Computed values

Within r2SCAN+rVV10, Zr2Ga2SiTe (010) [Cmcm, no. 63] is found to have a γ_surf of 0.39 J m⁻². Within r2SCAN, SnO, doped with 10^17.9 cm⁻³ Na, grown at 295 °C with anion share 1 and 10^−2.5 bar of hydrogen, annealed at 275 °C (remark: hydrogen from H2 or its compound with the anion, whichever gives it the lower chemical potential) is found to have a base-10 logarithm of the hole concentration per cm³ of 19.35, an acceptor ionization energy EA of 0.0606 eV, a common logarithm of the solubility per cubic centimeter of 19.11 and a dopant supersaturation of -0.156 eV. Si: the Si(001) surface with 1 B and 4 Cl added, structure 346267 was studied in PBEsol, where its energy relative to the initial configuration equals -0.30 eV. Experiment gives Cu2Se (F-43m) a volume of 16.60 Å³/atom (diffraction). β-copper(I) selenide was studied in r2SCAN meta-GGA, where its atomic volume equals 16.1 Å^3/atom. In the lab, Lu (P63/mmc) shows a density of 9.841 g/cm³ (hexagonal) and a cohesive energy of 4.42 eV per atom (at 298.15 K or the melting point, whichever is lower). Lu (lutetium) [P6_3/mmc, no. 194] was studied in DFT (PBE), where its ρ_calc equals 9.99 g/cc, its formation energy ΔEcp relative to the most competing phases equals 0 meV/atom, its E_coh equals 4.17 eV atom⁻¹ and its electronic density of states at the Fermi level N(EF) equals 1.71 per eV per atom. Cs20K6Si6O25 [P1, no. 1] was studied in r2SCAN meta-GGA, where its magnetic moment equals 0.00 Bohr magnetons per atom. Within r2SCAN meta-GGA, La2O2Se (lanthanum oxyselenide) [P-3m1, no. 164] is found to have a ρ_calc of 6.21 g/cc, a formation energy ΔEcp relative to the most competing phases of -117 meV/atom and an E_coh of 6.61 eV atom⁻¹. Pt2ZrSn (331) [Fm-3m, no. 225] was studied in r2SCAN meta-GGA (remark: perhaps lowered by a distortion), where its γ_surf equals 1.08 J m⁻². Within r2SCAN meta-GGA, ReGa [P3m1, no. 156] is found to have a magnetic moment of 0.00 Bohr magnetons per atom. Within DFT (PBE), B2 HfPt [Pm-3m] is found to have a ρ_calc of 16.73 g/cc, a formation energy ΔEcp relative to the most competing phases of 167 meV/atom, an E_coh of 6.92 eV atom⁻¹ and an electronic density of states at the Fermi level N(EF) of 0.78 per eV per atom. NiRuP [P-62m] was studied in r2SCAN meta-GGA (remark: the magnetic order is undecided), where its magnetic moment equals 0.00 Bohr magnetons per atom. tetragonal pentatantalum trisilicide (112) was studied in r2SCAN+rVV10, where its γ_surf equals 2.70 J m⁻².